First-principles data

BaZn (P4/mmm)
functional: MACE-MPA-0 (machine-learned potential)
volume: 35 Å³/atom

CdAlSbTe (R3m)
functional: mBEEF
volume: 32 Å³/atom

ordered GaP<sub>0.25</sub>Sb<sub>0.75</sub> (P-4m2)
functional: PBEsol
volume: 26 Å³/atom

GeSb2Se2Te2 (R-3m), -2% biaxial strain in the (10-10) plane
functional: PET-OMat-S (machine-learned potential)
volume: 27 Å³/atom

CsSrH<sub>2</sub>F (P4/mmm)
functional: SOGGA
volume: 22 Å³/atom

Cu<sub>2</sub>CdSiS<sub>4</sub> (Pmn2<sub>1</sub>), at p = 5 GPa
functional: PBEsol
volume: 18 Å³/atom
experiment: Cu2CdSiS4 (Pmn21) at ambient pressure: volume = 19.24 Å³/atom (diffraction)

Ta<sub>6</sub>O (C2/m), at p = 5 GPa
functional: MACE-MPA-0 (machine-learned potential)
volume: 16 Å³/atom

Ba3Sb2 (P-3m1)
functional: PET-OMat-S (machine-learned potential)
volume: 46 Å³/atom

SrTa2O6 (P4/mmm)
functional: LDA
volume: 13 Å³/atom
experiment: SrTa2O6 (Pnma): volume = 13.12 Å³/atom (diffraction)

Y<sub>3</sub>Au<sub>3</sub>Ag<sub>3</sub>Al<sub>2</sub>Ga (Imm2), under uniaxial strain of +2.4% in the [001] direction
functional: r²SCAN
volume: 20 Å³/atom

V<sub>5</sub>Si (Cmmm), at p = 3 GPa
functional: r²SCAN
volume: 13 Å³/atom

La<sub>2</sub>AlTe (P4/mmm)
functional: HISS
volume: 33 Å³/atom

VPd3 (Pm-3m)
functional: SevenNet-l3i5 (machine-learned potential)
volume: 15 Å³/atom
experiment: VPd3 (I4/mmm): volume = 14.34 Å³/atom (diffraction)

CsCl-type RhIn (Pm-3m)
functional: LDA
volume: 16 Å³/atom
experiment: volume = 16.32 Å³/atom (diffraction)

LaSc<sub>3</sub>Se<sub>4</sub>O<sub>4</sub> (C2)
functional: MACE-MPA-0 (machine-learned potential)
volume: 17 Å³/atom

RbCu<sub>3</sub>SSe (P3m1)
functional: PBEsol
volume: 25 Å³/atom